Within HSE, monoclinic CdGeSiO5 (space group C2/c) is found to have an atomic volume of 11 Å3/atom. cubic KSi (potassium silicide) (space group P-43n) was studied in HSE, where its computed energy band gap equals 1.8 eV. Within r²SCAN, monoclinic Na3BO3 (sodium orthoborate) (space group P21/c) is found to have an atomic volume of 12 Å3/atom. When it is measured, the volume is 12.18 Å³/atom (diffraction). YNiP (space group P-6m2) was studied in r²SCAN, where its fraction of incident solar radiation absorbed by a flat surface equals 52 %, its plasmonic quality factor −ε_1/ε_2 at 633 nm equals 0.27 and its reflectance at 633 nm equals 56 %.